First-principles data

CsFe2O4 (P1) was studied in DFT-HSE06, where its energy of formation equals -1.50 eV per atom.
Within r²SCAN, harmonic, cubic double perovskite Ba2YNbO6 is found to have a lowest optical phonon at Γ (negative if imaginary) by r2SCAN of -79 cm⁻¹, a highest phonon at Γ without the LO shift by r2SCAN of 808 cm⁻¹, a lowest phonon among the waves that double the cell (negative if imaginary) by r2SCAN of -21 cm⁻¹, a most imaginary phonon (negative, or 0 if there is none) by r2SCAN of -79 cm⁻¹, a top of the phonon spectrum by r2SCAN of 808 cm⁻¹ and a frequency of the octahedra's tilt (negative if imaginary) by r2SCAN of -79 cm⁻¹. As measured, it has a highest zone-centre phonon of 806 cm⁻¹ (powder, Raman).
Within DFT-r2SCAN, ordered Sc0.25Ga0.75N (Pm-3m) is found to have an electronic permittivity by r2SCAN of 8.31.
Within DFT-r2SCAN, Cd2SnBi3 (C2/m) is found to have a density of 7.17 g/cm³, an energy above competing phases of 73 meV/atom, a cohesive energy of 1.97 eV/atom and a states at Fermi level of 0.23 per eV per atom.
Ba5(BO3)3Br (C222_1) was studied in an optimally tuned hybrid (PBE-based), where its tuned share of exact exchange at short range equals 31.2 % and its spread of the Wannier function that it's tuned on equals 2.62 Å².
Cu2GaBS4 (Pmn21) was studied in DFT-HSE06, where its calculated band gap equals 2.15 eV.
RbTlAu2S4 (P4/mnc) was studied in DFT-HSE06, where its calculated least direct gap equals 2.17 eV, its density equals 6.35 g/cm³ and its energy above competing phases equals 49 meV/atom.
Within r²SCAN+rVV10, Ta2BO2 (P-3m1) is found to have a density of 11.28 g/cm³, an energy above competing phases of 296 meV/atom, a cohesive energy of 7.56 eV/atom and a states at Fermi level of 0.32 per eV per atom.
NbI2Br2 (Immm) was studied in r²SCAN+D4, where its density equals 5.02 g/cm³ and its energy above competing phases equals -18 meV/atom.
EuPdPt (Imma) was studied in DFT-r2SCAN, where its density equals 12.94 g/cm³, its energy above competing phases equals -9 meV/atom, its cohesive energy equals 4.90 eV/atom and its states at Fermi level equals 0.85 per eV per atom.
LiGeBO4 (I-4) was studied in DFT-HSE06, where its calculated least direct gap equals 6.95 eV.
Within DFT-r2SCAN, Ni5PtZn2 (I4/mmm) is found to have a density of 10.90 g/cm³, an energy above competing phases of 59 meV/atom, a cohesive energy of 4.15 eV/atom and a states at Fermi level of 0.62 per eV per atom.
NbFe4Al5 (C2/m) was studied in DFT-r2SCAN, where its volume equals 12.6 Å³ per atom.
Na2CoO3 (C2/m) was studied in DFT-r2SCAN, where its largest atomic moment equals 0.79 μB, its magnetisation equals 0.00 T and its lead of parallel spins over the best other order equals -1 meV per magnetic atom.
Within LAK, KZnP (P-6m2) is found to have a calculated least direct gap of 1.55 eV.
Within DFT-r2SCAN, ordered Ba0.5Sr0.5TiO3 (Fm-3m) is found to have a net moment of 0.00 μB per atom.